Simulation summary

HgO (space group P3221), +1.5% biaxial strain in the (0001) plane, other dimensions held by HSE06@PBE → calculated E_gap 2.3 eV; vs experiment: unstrained HgO (Pnma): band gap = 2.19 eV (powder, photoconductivity)
NbMoGe2Si2 (space group F222), -1.5% uniaxial strain parallel to [100] by PBE → calculated E_gap 0.0 eV